Simulation summary

| crystal | space group | method | result | observed |
|---|---|---|---|---|
| UHfS4 | Imma | r2SCAN+rVV10 | formation energy from the elements -1.73 eV atom⁻¹ | - |
| As4Hf2Ni4Zr | Pm | r2SCAN meta-GGA | ωp 1.03 eV; root mean square (RMS) electron velocity on the Fermi surface 2.13 ×10⁵ m/s; bulk resistivity × electron mean free path 108 ×10⁻¹⁶ Ω m²; smallest intraband plasma frequency 0.78 eV; max. plasma freq. 1.18 eV; electrical resistivity times electron mean free path (ρ·λ) for transport along the best axis 77.8 ×10⁻¹⁶ Ω m² | - |
| KMgP3O9 | P-6c2 | HSE06 hybrid DFT | calculated direct band gap 7.24 eV; calculated SOC-corrected band gap 7.01 eV | - |
| LaMnSi2 | Cmcm | r2SCAN meta-GGA | maximum spin moment within an atomic sphere 3.50 μB | ordered moment 2.07 μB (for Mn, 2 K, neutron powder diffraction) |
| C2Ti2Zr | R-3m | r2SCAN meta-GGA | first-neighbor distance r(Ti–C) 2.11 Å; first-neighbor distance r(Zr–C) 2.35 Å | - |
| SrCaCuGeSi2 | Fmmm | r2SCAN meta-GGA | lightness (L*) 71; CIELAB a* (+ red, − green) -1; CIELAB b* (+ yellow, − blue) -4; C*ab 4 | - |
| CoNiRh2 | I-4m2 | r2SCAN meta-GGA | calculated bandgap energy 0.00 eV | - |
| Tl6UO6 | R-3 | r2SCAN meta-GGA | elastic constant C11 47.0 GPa; elastic constant C12 18.5 GPa; elastic constant C13 17.4 GPa; elastic constant C33 43.3 GPa; elastic constant C44 10.7 GPa; elastic constant C14 -0.9 GPa | - |
| bcc molybdenum | - | r2SCAN meta-GGA | bulk modulus B 274 GPa | bulk modulus 261 GPa (bcc) |
| B2C2La | P4/mbm | r2SCAN meta-GGA | absorption cross section per particle volume (C_abs/V) for a small sphere immersed in water, 400 to 700 nm 16 μm²/μm³; absorption cross section per particle volume (C_abs/V) for a small sphere immersed in water, 700 to 1350 nm 20 μm²/μm³ | - |
| Ba8GaGe2 | C2/m | r2SCAN meta-GGA | calculated bandgap energy 0.00 eV | - |
| Y3Co2Ga4 | C2/m | r2SCAN meta-GGA | average Bader charge of Y 1.64 e; average Bader charge of Co -0.65 e; average Bader charge of Ga -0.90 e | - |
| HfIrO6Sr2 | C2/m | r2SCAN meta-GGA | net spin moment 0.10 Bohr magnetons per atom | - |
| Li3O4W | P-1 | r2SCAN+U shifted to the HSE06 gap | index of refraction at 589 nm along a principal axis tilted 13° from b 2.07; principal index of refraction at λ = 589 nm with vibration direction 31° from c 2.35; refractive index for 589 nm light polarised at an angle of 31° to the a-axis 2.94 | - |
| Cl8Np2Sn | C2/m | r2SCAN+rVV10 shifted to the HSE06 gap | principal index of refraction at λ = 589 nm with vibration direction 40° from c 1.94; refractive index for 589 nm light polarised at an angle of 38° to the a-axis 2.09; refractive index n along [010] at λ = 589 nm 2.13 | - |
| Ni2RhPt | P4/mmm | r2SCAN meta-GGA | 3d-projected local density of states at the Fermi level per eV per nickel atom 1.32; 4d-projected local density of states at the Fermi level per eV per rhodium atom 0.71; 5d-projected local density of states at the Fermi level per eV per platinum atom 0.67 | - |
| RhPt | R-3m | r2SCAN meta-GGA | real dielectric function ε1(633 nm) -30; ε″(633 nm) 28 | - |
| Y2Hf2Ir3 | R-3m | r2SCAN meta-GGA | density of states at the Fermi level with spin-orbit coupling 0.31 per eV per atom; E_coh with spin-orbit coupling 6.59 eV atom⁻¹ | - |
| IrNiVW | Pmmm | r2SCAN meta-GGA | elastic constant C44 175 GPa; elastic constant C55 182 GPa; elastic constant C66 223 GPa | - |
| Ti6GeBi2 | P-62m | r2SCAN meta-GGA | ωp 1.47 eV; root mean square (RMS) electron velocity on the Fermi surface 1.68 ×10⁵ m/s; bulk resistivity × electron mean free path 42.7 ×10⁻¹⁶ Ω m²; smallest intraband plasma frequency 1.44 eV; max. plasma freq. 1.52 eV; electrical resistivity times electron mean free path (ρ·λ) for transport along the best axis 36.2 ×10⁻¹⁶ Ω m² | - |
| Mo3Nb3Si2 | R32 | r2SCAN meta-GGA | interband contribution to ε2 at 3 eV 25; interband contribution to ε2 at 5 eV 13 | - |
| AsCa2I | R-3m | r2SCAN+rVV10 | bulk modulus B 36 GPa | - |
| BIr2Rh4Zr2 | I4/mmm | r2SCAN meta-GGA | elastic constant C11 417 GPa; elastic constant C12 163 GPa; elastic constant C13 183 GPa; elastic constant C33 409 GPa; elastic constant C44 137 GPa; elastic constant C66 110 GPa | - |
| BePuRbSe3 | P21/m | r2SCAN+rVV10 | net spin moment 0.83 Bohr magnetons per atom | - |
| Ag7F12In | R-3 | r2SCAN meta-GGA | net spin moment 0.10 Bohr magnetons per atom | - |
| Rb2NaUTe4 | P2/m | r2SCAN+rVV10 | number of 4p electrons per rubidium atom in filled states 6.0; centroid of the occupied Rb 4p PDOS (E_VBM = 0) -11.08 eV; number of 6d electrons per uranium atom in filled states 2.6; number of 5f electrons per uranium atom in filled states 2.9; centroid of the occupied U 5f PDOS (E_VBM = 0) -0.79 eV; number of 5s electrons per tellurium atom in filled states 1.7 | - |
| AsFeMg | P4/nmm | r2SCAN meta-GGA | ωp 0.50 eV; root mean square (RMS) electron velocity on the Fermi surface 2.70 ×10⁵ m/s; bulk resistivity × electron mean free path 573 ×10⁻¹⁶ Ω m²; smallest intraband plasma frequency 0.01 eV; max. plasma freq. 0.62 eV; electrical resistivity times electron mean free path (ρ·λ) for transport along the best axis 382 ×10⁻¹⁶ Ω m² | - |
| InRh5Sc4 | P4/mmm | r2SCAN meta-GGA | bare Drude plasma energy 2.46 eV; minimum principal-axis bare plasma energy ħω_p,min 2.14 eV; energy of the lowest plasmon mode 11.74 eV; −ε′/ε″ (633 nm) 0.34; solar absorptance αs (opaque) 43 %; daylight transmission at 10 nm thickness 41 % | - |
| FrMnO8Se2 | C2/m | r2SCAN+U | volume per atom 17.6 Å³/atom | - |
| PdPtAu6 | P4/mmm | r2SCAN meta-GGA | volume per atom 16.9 Å³/atom | - |
| CoO4Re | Cmmm | r2SCAN+U shifted to the HSE06 gap | index of refraction along a at a wavelength of 589 nm 3.66; refractive index n along [010] at λ = 589 nm 2.66; n (E ∥ c, λ = 589 nm) 2.85 | - |
| Ba2S4Ti | Pnma | r2SCAN+rVV10 | me* (DOS) 1.2 m₀; effective density of states at the conduction band edge at room temperature 3.1e+19 per cm³; CB1–CB2 separation 0.09 eV; hole eff. mass 1.2 m₀; hole density-of-states effective mass 1.4 m₀; VB effective density of states at room temperature 4.4e+19 per cm³ | - |